Calculated properties

crystal & space group & system & theory & remark & result & expt. \\
\hline
KAlSiO4 & P31c & -2% biaxial strain in the (0001) plane & AM05 & - & direction-averaged hole mass mh (harmonic mean) 1.908 mₑ; E_strain 4.371 meV/atom; average in-plane stress (tensile positive) -2.512 GPa & - \\
BaGa2ZrO6 & P4/mmm & - & PBEsol & - & direction-averaged hole mass mh (harmonic mean) 1.122 mₑ & - \\
Mg2Cd2SSeTe2 & Pmm2 & -0.5% biaxial strain in the (001) plane & PBE & doubtful & direction-averaged hole mass mh (harmonic mean) 0.314 mₑ & - \\
KLiBi2O6 & R32 & - & TPSS & doubtful: the gap is so narrow that the bands may be inverted & direction-averaged hole mass mh (harmonic mean) 2.813 mₑ & - \\
HfZr3O8 & Amm2 & - & WC & doubtful & direction-averaged hole mass mh (harmonic mean) 1.605 mₑ & - \\
H2Mg2SiO5 & Imm2 & -1% biaxial strain in the (001) plane & r2SCAN & - & direction-averaged hole mass mh (harmonic mean) 5.809 mₑ; E_strain 1.284 meV/atom; average in-plane stress (tensile positive) -1.628 GPa & - \\
PbBi2ZrO6 & Pmm2 & - & TPSS & doubtful & direction-averaged hole mass mh (harmonic mean) 1.179 mₑ & - \\
fluorite-type SrF2 & - & - & r²SCAN+D3(BJ) & - & direction-averaged hole mass mh (harmonic mean) 2.390 mₑ & - \\
CuAlI4 & - & two-dimensional crystal & GLLB-SC & - & direction-averaged hole mass mh (harmonic mean) 0.682 mₑ & - \\
BiCuSeO & P4/nmm & -3% biaxial strain in the (110) plane & PBEsol & doubtful: the gap is so narrow that the bands may be inverted & direction-averaged hole mass mh (harmonic mean) 0.424 mₑ & unstrained BiCuSeO (P4/nmm): hole mass = 0.6 m_e (powder) \\
TiSn3S8 & R-3m & on the lattice of ZrSn3S8 & PW91 & - & direction-averaged hole mass mh (harmonic mean) 1.097 mₑ & - \\
CdPbSSe & R3m & +0.5% biaxial strain in the (11-20) plane & PBE & - & direction-averaged hole mass mh (harmonic mean) 0.433 mₑ & - \\
Sn3SiO8 & P2 & +3% uniaxial strain along [100], other dimensions held & PBE & doubtful & direction-averaged hole mass mh (harmonic mean) 2.226 mₑ & - \\
AlIn3N4 & Cm & -2.25% biaxial strain in the (010) plane & r2SCAN & - & direction-averaged hole mass mh (harmonic mean) 1.461 mₑ; E_strain 12.49 meV/atom; average in-plane stress (tensile positive) -6.022 GPa & - \\
SnGeSe2 & Pmn21 & - & GLLB-SC & - & direction-averaged hole mass mh (harmonic mean) 0.256 mₑ & - \\
Ta3N5 & Cmcm & - & LDA & - & direction-averaged hole mass mh (harmonic mean) 0.526 mₑ & - \\
BaCaHf2O6 & P4/mmm & on the lattice of BaSrHf2O6 & PBEsol & doubtful & direction-averaged hole mass mh (harmonic mean) 1.241 mₑ & - \\
CuMnO2 & P-1 & at 1.5 GPa & PBE & doubtful & direction-averaged hole mass mh (harmonic mean) 3.304 mₑ & - \\
W3MoS2Se6 & P3m1 & -1.6% biaxial strain in the (0001) plane & PBE+D3(BJ) & doubtful & direction-averaged hole mass mh (harmonic mean) 0.728 mₑ & - \\
theta-Al2O3 & - & +4.5% shear strain between [010] and [100] & LDA & doubtful & direction-averaged hole mass mh (harmonic mean) 4.036 mₑ & - \\
SrMg2N2 & P4mm & - & WC & doubtful & direction-averaged hole mass mh (harmonic mean) 1.214 mₑ & - \\
Cs3ScCl6 & Fm-3m & on the lattice of Rb3ScCl6 & BLYP & doubtful & direction-averaged hole mass mh (harmonic mean) 3.443 mₑ & - \\
La2YAl3O9 & P-3m1 & +1.6% uniaxial strain along [11-20], other dimensions held & PBE & - & direction-averaged hole mass mh (harmonic mean) 0.887 mₑ; E_strain 3.164 meV/atom; σ_uniaxial (tensile > 0) 5.736 GPa & - \\
Pb2AlTaO6 & P4/mmm & +1.5% shear strain between [001] and [110] & PBEsol & doubtful: the differences between the cells may be largely numerical noise or rounding & direction-averaged hole mass mh (harmonic mean) 0.459 mₑ & - \\